Calculated properties

Within GGA-PBE, LaNaO2 in R-3m is found to have a calculated smallest direct gap of 2.133 eV.

ordered Hf₀.₅Zr₀.₅O₂ in I4̄m2 ([110], [001] shear strain component = +1.5%) was studied in vdW-DF-cx, where its energy relative to the unstrained structure equals 0.211 meV/atom and its shear stress component equals 0.318 GPa.

Within GGA-PBEsol, ordered Li₂Mg₀.₅Zn₀.₅Si₀.₅Ge₀.₅O₄ in Pm (pressurized to 1.5 GPa) is found to have a calculated band-gap energy of 3.85 eV.

Within GGA-PBEsol, intermetallic EuCa in P4/mmm (remark: not the ground state; without LO-TO splitting) is found to have a highest optical phonon frequency at Γ of 138 1/cm.

TiTaNb2Co4 in Amm2 was studied in PET-OMat-S (machine-learned potential) (remark: without LO-TO splitting), where its highest optical phonon frequency at Γ equals 264 1/cm.

zinc metastannate in R3c (-1.2% biaxial strain parallel to (0001)) was studied in GGA-PBE, where its calculated band-gap energy equals 1.10 eV. In the lab, unstrained ZnSnO3 (R3c) shows a band gap of 3.4 eV.

Ti₃Cr₃S (titanium chromium sulfide) in Cm (+1.6% biaxial strain parallel to (010)) was studied in vdW-DF-cx, where its DOS near EF (about ±0.2 eV) equals 0.731 states/eV per atom.

Within SevenNet-0 (machine-learned potential), TaNS in P2₁/c is found to have a formation energy per atom of -0.88 eV/atom.

Within r²SCAN, Pb₂ZnO₃ (lead zinc oxide) in C2/m is found to have a D_calc of 7.460 g cm⁻³, an average distance from each atom to its closest neighbor of 2.103 angstrom, a cell parameter a of 10.73 angstrom, a cell parameter along the b axis of 5.662 angstrom, a unit cell dimension c of 8.157 angstrom and a β angle of the conventional unit cell of 108.5 deg.

CsCuTiN₂ (cesium copper titanium nitride) in P4̄m2 was studied in GGA-PBEsol, where its calculated smallest direct gap equals 1.004 eV.

intermetallic Pt₃Hg₃Ga₂ in Pm was studied in SCAN (remark: doubtful: it includes the strain energy of another functional's geometry), where its formation energy per atom equals -0.19 eV/atom.

Pb₂SbNbO₆ in Amm2 (+1.6% biaxial strain parallel to (001)) was studied in GGA-PBEsol, where its cell parameter a equals 6.126 angstrom, its cell parameter along the b axis equals 4.039 angstrom, its unit cell dimension c equals 12.88 angstrom, its D_calc equals 7.554 g cm⁻³, its average distance from each atom to its closest neighbor equals 2.063 angstrom and its shortest center-to-vertex distance in the Sb coordination polyhedron equals 2.020 angstrom.

ordered Sn₀.₂₅Ge₀.₂₅Si₀.₅O₂ in Imm2 (-2% biaxial strain parallel to (010)) was studied in BLYP, where its hole effective mass (harmonic mean over directions) equals 1.415 m_e.

intermetallic CoCu₃Al₃ in R3m (+2.4% biaxial strain parallel to (0001)) was studied in GGA-PBEsol, where its cell parameter a equals 2.758 angstrom, its unit cell dimension c equals 41.62 angstrom, its D_calc equals 6.005 g cm⁻³, its average distance from each atom to its closest neighbor equals 2.509 angstrom, its shortest center-to-vertex distance in the Cu coordination polyhedron equals 2.536 angstrom and its d_max from Cu to its first coordination shell equals 2.758 angstrom.

In3Sb2As in P3m1 (+2.25% shear strain between [0001] and [11-20]) was studied in SevenNet-0 (machine-learned potential), where its energy relative to the unstrained structure equals 0.652 meV/atom and its shear stress component equals 0.271 GPa.

Within LDA, ordered Sn₀.₅Si₀.₅O₂ in C2 (+3% biaxial strain parallel to (010)) is found to have a cell parameter a of 5.318 angstrom, a cell parameter along the b axis of 9.074 angstrom, a unit cell dimension c of 8.957 angstrom, a D_calc of 3.240 g cm⁻³, an average distance from each atom to its closest neighbor of 1.690 angstrom and a shortest center-to-vertex distance in the Sn coordination polyhedron of 1.903 angstrom.

Within r²SCAN, Zr2WMo3N6 in P3m1 is found to have a DOS near EF (about ±0.4 eV) of 0.370 states/eV per atom.

Within GGA-PBEsol, ordered Ga₀.₅Al₀.₅N in P3m1 is found to have a hole effective mass (harmonic mean over directions) of 0.661 m_e.

LiHTa₂O₆ in R3 was studied in GGA-PBE, where its hole effective mass (harmonic mean over directions) equals 2.333 m_e.

ordered TiGa₀.₅Al₀.₅ in P4/mmm (+0.75% biaxial strain parallel to (001)) was studied in GGA-PBE, where its average volume per atom equals 16.1 Å³/atom.

Within PBE+U, EuAg₂O₂ (europium silver oxide) in I4₁/amd is found to have a net spin moment of 1.40 μ_B/atom.

TaNbCN in P4/mmm (uniaxial [001] strain of +3%) was studied in GGA-PBE, where its average volume per atom equals 11.2 Å³/atom.

Within GGA-PBEsol, Si₉C in Cm (with the lattice vectors of Ge₉C) (remark: doubtful) is found to have a DOS near EF (about ±0.2 eV) of 0.032 states/eV per atom.

Within GGA-PBE, tungsten(VI) oxide in Im3̄ ([001], [110] shear strain component = +5.4%) (remark: doubtful) is found to have a hole effective mass (harmonic mean over directions) of 1.874 m_e.

MnPbS2 in C2/m was studied in LDA (remark: doubtful: it includes the strain energy of another functional's geometry), where its formation energy per atom equals -0.52 eV/atom.

Ge₃Sb₅ in P4mm was studied in GGA-PBE, where its average volume per atom equals 27.3 Å³/atom.

GaB₃N₃Sb in Pmm2 was studied in vdW-DF-C09, where its average volume per atom equals 17.7 Å³/atom.

InGa₂N₃ (indium gallium nitride) in P6₃mc (uniaxial [112̄0] strain of +3%) was studied in PET-OMat-S (machine-learned potential), where its average volume per atom equals 13.4 Å³/atom.

Within r²SCAN, TaVMoO₈ (tantalum vanadium molybdenum oxide) in Cm (pressurized to 7.5 GPa) is found to have a cell parameter a of 19.74 angstrom, a cell parameter along the b axis of 3.699 angstrom, a unit cell dimension c of 3.853 angstrom, a D_calc of 5.383 g cm⁻³, an average distance from each atom to its closest neighbor of 1.783 angstrom and a shortest center-to-vertex distance in the O coordination polyhedron of 1.610 angstrom.

Within GGA-PBEsol, cubic antiperovskite Ca₃SnO (remark: without LO-TO splitting) is found to have a highest optical phonon frequency at Γ of 297 1/cm.

Within GGA-PBE, HfSnO₄ (hafnium tin oxide) in P2/c is found to have an electron band mass of 0.47 m_e.

silica in Pna2₁ (uniaxial [001] strain of +3%) was studied in non-SCC DFTB (tight binding), where its average volume per atom equals 14.3 Å³/atom. Experiment gives unstrained SiO2 (P3221) a volume of 12.55 Å³/atom (diffraction).